Simulation summary

orthorhombic ordered MnGa$_{0.5}$Al$_{0.5}$ (Pmmm, no. 47), AFM stacking of FM (010) layers by RPBE => magnetic moment per atom 0.00 μB/atom
cubic potassium hexachloromolybdate(IV) (K$_{2}$MoCl$_{6}$) (Fm-3m, no. 225), (111) plane strained biaxially by +1.5% by DFT-PBE => magnetic moment per atom 0.22 μB/atom
Fe2CuPt3Ni2 (Pmmm) by DFT-PBE (remark: not the ground state) => magnetic moment per atom 1.06 μB/atom
Fe4PtNi3 (C2/m), +1.5% biaxial strain in the (001) plane by DFT-PBE => magnetic moment per atom 1.63 μB/atom
VSn2S6 (P-3m1), at 3 GPa by DFT (LDA) => magnetic moment per atom 0.12 μB/atom
orthorhombic MnCs$_{2}$S$_{2}$ (Ibam, no. 72) by revPBE => magnetic moment per atom 1.00 μB/atom
tetragonal CoFeB$_{2}$ (I-4m2, no. 119) by DFT-PBE => magnetic moment per atom 0.40 μB/atom
tetragonal HgInNaGd (P4/nmm, no. 129) by DFT-r2SCAN => magnetic moment per atom 1.84 μB/atom
cubic PtNi (Pm-3m, no. 221), same cell size and shape as NiAl by DFT-PBE => magnetic moment per atom 0.00 μB/atom [lab value: unstrained Ni0.5Pt0.5 (alloy, Fm-3m): saturation moment per atom 0.22 μB (average moment per atom)]
orthorhombic SnMoO$_{4}$ (Cmmm, no. 65), +3.6% shear deformation between [010] and [100] by DFT-PBE => magnetic moment per atom 0.00 μB/atom
MnFePtNi (Pmmm), +1.6% biaxial strain in the (010) plane by WC => magnetic moment per atom 1.75 μB/atom
CrHfN2 (P4/mmm) by DFT-r2SCAN => magnetic moment per atom 0.76 μB/atom
vanadium disulfide (VS$_{2}$), 2D sheet by MS2 => magnetic moment per atom 0.32 μB/atom
MnCdC2O6 (R-3), on the lattice of MnFeC2O6 by HSE03 => magnetic moment per atom 0.50 μB/atom
Ba3Co8B6 (Fmmm) by DFT-PBE => magnetic moment per atom 0.00 μB/atom
orthorhombic VZr$_{2}$HfN$_{4}$ (Pmm2, no. 25), ferromagnetically ordered by DFT-PBEsol => magnetic moment per atom 0.15 μB/atom
orthorhombic Al$_{4}$Mo (Immm, no. 71) by RPBE => magnetic moment per atom 0.09 μB/atom
tetragonal ZnSmSi (P4/nmm, no. 129) by DFT-PBE => magnetic moment per atom 2.00 μB/atom
monoclinic MnMg$_{3}$Sr$_{4}$F$_{16}$ (Cm, no. 8) by DFT-r2SCAN => magnetic moment per atom 0.21 μB/atom
monoclinic V$_{3}$TiO$_{8}$ (P2/m, no. 10) by revTPSS => magnetic moment per atom 0.25 μB/atom
rhombohedral Ti$_{3}$NiCu$_{2}$S$_{8}$ (R-3m, no. 166) by DFT-PBE => magnetic moment per atom 0.11 μB/atom
Hf5Co4Ni (P4/mmm) by DFT-PBE => magnetic moment per atom 0.26 μB/atom
Cs2NaFeF6 (Fm-3m) by AM05 => magnetic moment per atom 0.50 μB/atom
orthorhombic RhCrNaO$_{4}$ (Imma, no. 74) by PBE+U => magnetic moment per atom 0.00 μB/atom